Computed values

## InTe in C2/m, (010) surface, 8.9 Å film
PBE+D3(BJ) results
calculated minimum direct band gap: 0.693 eV
expt.: bulk InTe (I4/mcm): band gap 0.22 eV (polycrystal, optical absorption)

## aluminum trichloride (AlCl3) in C2/m
r²SCAN+D3(BJ) results
calculated minimum direct band gap: 5.923 eV